Simulation summary

tantalum disulfide, 2D form, bilayer, 0° twist, S atop Ta / PBEsol / work function φ: 6.0 eV
Sb2SnTe4, 2D form, bilayer, 0° twist, Te atop Te / rVV10 / conduction band minimum below the vacuum level: 4.5 eV
C2HfW2Zr (P3m1), periodic 2/2 multilayer / PBE / average DOS within approximately ±0.4 eV of the Fermi level: 0.493 states/eV per atom
cubic perovskite cesium cadmium bromide / PBEsol+D3 / heat of formation: -1.8 eV atom⁻¹; vs experiment: CsCdBr3 (P63/mmc): formation enthalpy = -743 kJ/mol (powder, 298.1 K, solution calorimetry)
FeW (Pm-3m), periodic 1/1 multilayer / MS2 / volume: 13 Å³ per atom
MgAgAs-type GePtTi / LDA / lattice parameter along the a axis: 5.883 Å / density: 10.30 g/cm3 / mean NN distance: 2.547 Å / average distance from Ge to its 4 nearest neighbors: 2.547 Å; vs experiment: a = 5.935 Å (powder, diffraction)
Co2GePd2Si3 (Pm) / PBEsol (remark: doubtful: it includes the strain energy of another functional's geometry) / heat of formation: -0.5 eV atom⁻¹
HgNb3 (Pm-3n) / SevenNet-0 (machine-learned potential) / volume: 19 Å³ per atom
AgAuInSn (Pmm2), periodic 1/1 multilayer / LAK (remark: doubtful: it includes the strain energy of another functional's geometry) / heat of formation: 0.1 eV atom⁻¹
diamond-cubic Ge (Fd-3m) / r2SCAN / lattice parameter along the a axis: 5.675 Å / density: 5.280 g/cm3 / mean NN distance: 2.457 Å / average distance from Ge to its 4 nearest neighbors: 2.457 Å; vs experiment: a = 5.62 Å (diamond structure), density = 5.323 g/cm³ (cubic, 298 K)
molybdenum / SCAN / volume: 16 Å³ per atom; vs experiment: volume = 15.58 Å³/atom (diffraction)
InGa2AlAs4 (Pm) / PBEsol / volume: 24 Å³ per atom
WSeTe, sheet, two layers, turned 180°, Te over Se / optB86b-vdW (remark: doubtful) / IP: 5.5 eV
CsRbCa2Y2Te6 (Amm2), 1 + 1 superlattice / PBE / average distance from Rb to its 13 nearest neighbors: 4.291 Å
BiSbTe3, 2D form, double layer, interlayer rotation 180°, Te–Te eclipsed across the interface / PBE+D3(BJ) (remark: doubtful) / IP: 4.9 eV
AlGaSb2 (R3m) / PBEsol (remark: doubtful: it includes the strain energy of another functional's geometry) / heat of formation: -0.1 eV atom⁻¹
Li2NbO6Ta (R3), periodic 1/1 multilayer / PET-OMat-S (machine-learned potential) / volume: 11 Å³ per atom
Be2YNbGe2 (P-3m1) / optB88-vdW (remark: doubtful: it includes the strain energy of another functional's geometry) / heat of formation: -0.5 eV atom⁻¹
TaNbN2 (P-6m2) / AM05 / calculated bandgap energy: 0.0 eV
gallium antimonide / r2SCAN+rVV10 / volume: 29 Å³ per atom
4H hexagonal silver / EAM (force field) / volume: 17 Å³ per atom; vs experiment: volume = 18.04 Å³/atom (diffraction)
CdHg2S4Zn (Pm), periodic 1/1 multilayer / PBEsol (remark: doubtful: the gap is so narrow that the bands may be inverted) / conduction-band effective mass: 0.05 m₀
FeNi2Pt (P2/m) / RPBE / average DOS within approximately ±0.4 eV of the Fermi level: 1.045 states/eV per atom / spin polarisation in the vicinity of the Fermi level: -62.73 % / maximum spin magnetic moment on a single atom: 2.989 Bohr magnetons
alpha-Zr (P63/mmc) / PET-MAD-S 1.6 (machine-learned potential) / volume: 24 Å³ per atom; vs experiment: volume = 23.28 Å³/atom (diffraction)